{"compound": "NiAs-type CrSb", "space_group": "P63/mmc", "system": "(10-10) surface, 13.9 Å film", "method": "PBE", "remark": "doubtful: a reported test of magnetic order or of stability may not show what is said of it", "magnetic moment per atom [μB per atom]": 1.43}
{"compound": "Ni", "system": "(0001) film, about 10 Å thick", "method": "LDA", "magnetic moment per atom [μB per atom]": 0.62}
{"compound": "MgMnZn2Cl8", "system": "two-dimensional structure", "method": "PBE+U", "magnetic moment per atom [μB per atom]": 0.42}
{"compound": "monoclinic BaSrZrRuO6", "space_group": "Cm, no. 8", "method": "LDA", "magnetic moment per atom [μB per atom]": 0.14}
{"compound": "LiNbO3-type GaFeO3", "space_group": "R3c, no. 161", "method": "PBE", "remark": "not the ground state", "magnetic moment per atom [μB per atom]": 1.00, "measured": "GaFeO3 (orthorhombic Pc2_1n, Pna21): saturation moment per atom = 0.09 μB (ceramic, 5 K, vibrating sample magnetometry)"}
{"compound": "LiFeAs", "space_group": "P4/nmm", "system": "(100) surface, 7.6 Å film", "method": "PBE", "magnetic moment per atom [μB per atom]": 0.52}
{"compound": "CoPtPdNi", "space_group": "P4mm", "system": "(110) surface, 3.8 Å film", "method": "PBE", "magnetic moment per atom [μB per atom]": 0.90}
{"compound": "rutile-type cobalt(II) fluoride (001)", "system": "8.0 Å thick", "method": "PBE+U", "magnetic moment per atom [μB per atom]": 1.00}